Simulation summary

1. bismuth tellurium chloride (BiTeCl) (P63mc): HSE06 calculated band-gap energy 1.81 eV; vs experiment: band gap = 0.77 eV (an absorption edge that doping may raise slightly, at 5 K, by infrared transmission, on thin flakes)
2. MgZnCl4 (I41cd): HSE06 calculated smallest direct band-gap energy E_g,dir 6.08 eV
3. LaTe2S (Cmcm): r²SCAN+rVV10 largest plasma energy ħω_p along any direction 4.58 eV, plasma frequency anisotropy (ω_p,max − ω_p,min) 4.04 eV
4. SmCuO3 (Pnma): r²SCAN+U with independent particles and r²SCAN+U's gap, where absorption reaches 1 per μm photon energy at which the absorption coefficient reaches 1 μm⁻¹ 0.75 eV
5. CaB2O4 (P21/c): r2SCAN shear modulus 107 GPa, elastic modulus (E) 265 GPa
6. NaTaO2(0001) surface (P63/mmc): r2SCAN specific surface energy 1.08 J m⁻²
7. TlCu2VTe4 (Cc), temperature: 300: Boltzmann equation in PET-MAD, on a structure that the potential relaxed and DFT didn't off-diagonal fraction κ_OD/κ_L at room temperature (phonon Boltzmann transport, MLFF) 40.98 %, Γ_4ph/Γ_total of heat-carrying modes (300 K, BTE, ML potential) 21.1 %, κ-weighted median phonon MFP (MLIP, BTE, 300 K) 1.5 nm, aa component of the lattice thermal conductivity tensor at room temperature (phonon Boltzmann equation, ML interatomic potential) 0.18 W/m-K, κ_L along b at room temperature (BTE, MLIP) 0.11 W/m-K, lattice thermal conductivity along the c axis at room temperature (BTE, MLIP) 0.34 W/m-K
8. Hg2BeTe3 (Imm2): r2SCAN net magnetization 0.00 Bohr magnetons per atom
9. NaPtIr2O6 (Cmmm): PBEsol bulk modulus B_0 203 GPa
10. Rb2BaPb2UO9 (P-3c1), temperature: 900, bands: hse06, carriers: electrons, doping: 19: phonons at Γ and the response to a field (r²SCAN) total (electronic + ionic) dielectric constant passed to AMSET 19.4, effective polar optical phonon energy 52 meV
11. YRhB2O6 (C2/c): r²SCAN, quasi-harmonic to first order direction-averaged linear expansion coefficient α_L(300 K) computed with the r2SCAN functional 5.9 10⁻⁶/K, r²SCAN mean coefficient of linear thermal expansion (CLTE) between 300 and 1000 K 7.9 10⁻⁶/K, mode-averaged Grüneisen parameter at room temperature calculated with the r²SCAN functional 1.37, thermal pressure coefficient αK_T at room temperature calculated with r²SCAN 3.75 MPa/K
12. TaReB4 (P-6m2): r2SCAN volume 9.7 Å3/atom
13. Na4AuO(010) surface (Cmcm): r²SCAN+rVV10 E_vac − E_F 2.91 eV
14. Al4Ir2O9 (P-3c1): HSE06 calculated smallest direct band-gap energy E_g,dir 3.75 eV, calculated E_g^SOC 3.74 eV, density 7.59 g/cm^3, formation energy with respect to competing phases 125 meV per atom
15. SrRhO3(011) surface (Pnma): r2SCAN specific surface energy 1.29 J m⁻²
16. Li2CuTaTe2S2 (Cmm2): HSE06 static k value 5.1